DFT results

Si2CGe in R3m was studied in DFT (PBE), where its atomic volume equals 15.4 Å^3/atom.
hexagonal Ru6LaDyC4 in P6/mmm ((11-20) in-plane biaxial strain of +2.4%) was studied in DFT (PBE), where its atomic volume equals 13.2 Å^3/atom.
cubic TiCaO3 in Pm-3m was studied in DFT-LDA, where its atomic volume equals 11.0 Å^3/atom. In experiments on TiCaO3 (Pnma), the volume is 11.18 Å³/atom (diffraction).
Within PET-OMat-S (machine-learned potential), trigonal Nb2MgBa3O9 in P-3m1 is found to have an atomic volume of 14.3 Å^3/atom. When it is measured, the volume is 13.65 Å³/atom (diffraction).